Computed values

r2SCAN meta-GGA predicts that FeCo2ZnC in C2/m has a formation enthalpy of 0.1 eV per atom.

r2SCAN+U gives MgWF6 in R-3 a formation enthalpy of -3.1 eV per atom.

r2SCAN meta-GGA gives RbMn2AsTe in I4mm a formation enthalpy of -0.8 eV per atom.

r2SCAN+U gives Mn2(CO3)(SeO3) in R3 a formation enthalpy of -1.6 eV per atom.

r2SCAN meta-GGA predicts that LiHoO2 in I4_1/amd has a formation enthalpy of -3.2 eV per atom.

r2SCAN meta-GGA predicts that BaNiCuP2 in I-4m2 has a formation enthalpy of -0.7 eV per atom.

r2SCAN meta-GGA gives LiAgF5 in P4/n a formation enthalpy of -1.6 eV per atom.

r2SCAN meta-GGA gives SrGa2N2 in P6_3/mmc a formation enthalpy of -0.6 eV per atom.

r2SCAN meta-GGA predicts that InAlTeO6 in P2 has a formation enthalpy of -1.9 eV per atom.

r2SCAN meta-GGA gives Pt5Al3 in Pbam a formation enthalpy of -1.0 eV per atom. Experimentally, it has a formation enthalpy of -704 kJ/mol (quoted from the de Boer and Pretorius compilations).

HSE06 hybrid DFT gives LuBiWO6 in C2/m a formation enthalpy of -2.3 eV per atom.

r2SCAN+U gives rutile NiF2 in P42/mnm a formation enthalpy of -2.3 eV per atom. Measurements on it find a formation enthalpy of -157.5 kcal/mol (298 K).

r2SCAN meta-GGA gives ScW2Re3B4 in Pmmm a formation enthalpy of -0.4 eV per atom.

r2SCAN+U predicts that Fe(OH)2F in Cc has a formation enthalpy of -1.6 eV per atom.

r2SCAN+rVV10 gives BeB2C2 in Pmmn a formation enthalpy of -0.2 eV per atom.

r2SCAN meta-GGA predicts that Cs4BaU3O12 in I-4m2 has a formation enthalpy of -3.0 eV per atom.

r2SCAN meta-GGA gives WC in P6_3/mmc a formation enthalpy of 0.1 eV per atom. In experiments on WC (P-6m2), the formation enthalpy is -41 kJ/mol (298 K).

r2SCAN+rVV10 predicts that LuBiSe3 in P2_1/m has a formation enthalpy of -1.2 eV per atom.

DFT (PBE) predicts that Na5AgO4 in Cmcm has a formation enthalpy of -0.9 eV per atom.

DFT (PBE) predicts that CaY2Ir6 in I4_1/amd has a formation enthalpy of -0.7 eV per atom.

DFT (PBE) gives WIr in Pnma a formation enthalpy of -0.2 eV per atom.

HSEsol gives Na2ZnSiS4 in Pna2_1 a formation enthalpy of -1.1 eV per atom.

DFT (PBE) predicts that BaVS3 in Cmmm has a formation enthalpy of -1.3 eV per atom.

r2SCAN+rVV10 predicts that CsHPO3 in P-1 has a formation enthalpy of -2.0 eV per atom.